First-principles data

[PET-MAD-S 1.6 (machine-learned potential)] ZrAg2In4 (P4/mmm): volume = 22 Å³ per atom
[PET-OMat-S (machine-learned potential)] Mg2Mn2S3Se (R3m) (remark: not the ground state): volume = 23 Å³ per atom
[HSE06] HfTiNbAu (P4mm): volume = 18 Å³ per atom
[GGA-PBEsol] SrHgF4 (P4/mmm): volume = 15 Å³ per atom
[r²SCAN] Ba2IrZnN (P4/mmm): volume = 25 Å³ per atom
[LDA] LiYAuTl (F-43m): volume = 19 Å³ per atom
[GGA-PBEsol] Rb4AuBr2Cl (P2/m): volume = 39 Å³ per atom
[HSE06] Zr4AgAl3 (Pmmm): volume = 19 Å³ per atom
[GGA-PBEsol] Hf2Au2InGa (P-4m2): volume = 21 Å³ per atom
[GGA-PBEsol] MgHg4S5 (I-4m2): volume = 25 Å³ per atom
[GFN1-xTB (tight binding)] TiWSSe3 (P3m1) (remark: doubtful: it relaxed to a cell whose proportions differ from the given one's by over 8%): volume = 18 Å³ per atom
[PET-OMat-S+D3(BJ) (machine-learned potential)] La2S3 (C2/c): volume = 30 Å³ per atom [expt.: La2S3 (Pnma): volume 25.78 Å³/atom (diffraction)]
[HSE06] SrCa3Sn2O8 (Pm): volume = 13 Å³ per atom
[GGA-PBEsol] Ga2AlB2N5 (R3m): volume = 9 Å³ per atom
[r²SCAN] ScAlN2 (P4/mmm), +1.2% (001) biaxial strain: volume = 10 Å³ per atom
[LDA] Fe3Si (Fm-3m), under uniaxial strain of -1.6% in the [001] direction: volume = 10 Å³ per atom [expt.: unstrained Fe3Si (Fm-3m): volume 11.34 Å³/atom (diffraction)]
[LDA] MoSbBi (I4/mmm), at 2 GPa: volume = 24 Å³ per atom
[SG4] LaHfC (Pmmn): volume = 21 Å³ per atom
[r²SCAN+rVV10] Cs2FeGeTe4 (I-42m): volume = 37 Å³ per atom
[r²SCAN+SOC] YPdMgGe2 (I-4m2): volume = 19 Å³ per atom
[rVV10] Pb2CdI6 (P-31m): volume = 41 Å³ per atom
[WC] NaAlSe2S (Cm): volume = 23 Å³ per atom
[HSE06] MgIn2SnAs4 (I-42m), +1.5% (001) biaxial strain: volume = 28 Å³ per atom
[GGA-PBEsol] ScAsO4 (Pbcn): volume = 11 Å³ per atom